DFT results

Calculations on the (010) surface of ZrGeO4 [P21/c] (4.7 Å film) with DFT-HSE06 yield a calculated bandgap of 4.6 eV.
Calculations on tetragonal AgAuScY [P4mm] with DFT-HSE06 yield a calculated bandgap of 0.0 eV.
With DFT-HSE06, we obtain for a (10-10) slab of trigonal Zr6CN2 [P-31m] (19.6 Å film) a calculated bandgap of 0.0 eV.
With HSE12s, we obtain for a (010) slab of orthorhombic Ga5NiPdSr [Imm2] (14.2 Å film) a calculated bandgap of 0.0 eV.
Calculations on a (010) slab of monoclinic HgCsFCl2 [P21/m] (4.5 Å film) with DFT-HSE06 (remark: doubtful: the cells may differ in a second way, such as a distortion that only some of them made, so their differences needn't come from the stated change) yield a calculated bandgap of 5.0 eV.
Calculations on a (001) slab of monoclinic GaInTe3 [P21/c] (22.1 Å film) with DFT-PBEsol yield a calculated bandgap of 0.6 eV.
Calculations on a (0001) slab of hexagonal Sn2V [P6422] (9.7 Å film) with HSEsol yield a calculated bandgap of 0.0 eV.
With HSE03, we obtain for an ultrathin sheet of rhombohedral Sb2SSe2 [R3m] (3 layers) a calculated bandgap of 0.3 eV. Measurements on Sb2SSe2 (alloy, Pnma) find a band gap of 1.25 eV (nanostructure, optical absorption).
With BEEF-vdW, we obtain for monoclinic MgC2 [C2/m] a calculated bandgap of 2.6 eV.
With DFT (LDA), we obtain for hexagonal Al2Ag3Au3 [P-62m] a calculated bandgap of 0.0 eV.
With HISS, we obtain for monoclinic V2PtTe6 [C2/m] a calculated bandgap of 0.0 eV.
Calculations on a (100) slab of tetragonal InAuNi2 [I-4m2] (7.6 Å film) with DFT-HSE06 yield a calculated bandgap of 0.0 eV.
With DFT (LDA), we obtain for a (110) slab of monoclinic Al2MgGeO6 [C2/c] (12.5 Å film) a calculated bandgap of 1.9 eV.
Calculations on tetragonal RbCsTe [P4/nmm] with DFT-HSE06 yield a calculated bandgap of 2.6 eV.
With DFT-HSE06, we obtain for the (010) surface of Cu2SiS3 [Fdd2] (5.5 Å film) a calculated bandgap of 1.2 eV. Experiment gives bulk Cu2SiS3 (phase not stated) a band gap of 2.56 eV.
Calculations on orthorhombic MgCa2O3 [Immm] with GW (G₀W₀@PBEsol) yield a calculated bandgap of 5.9 eV.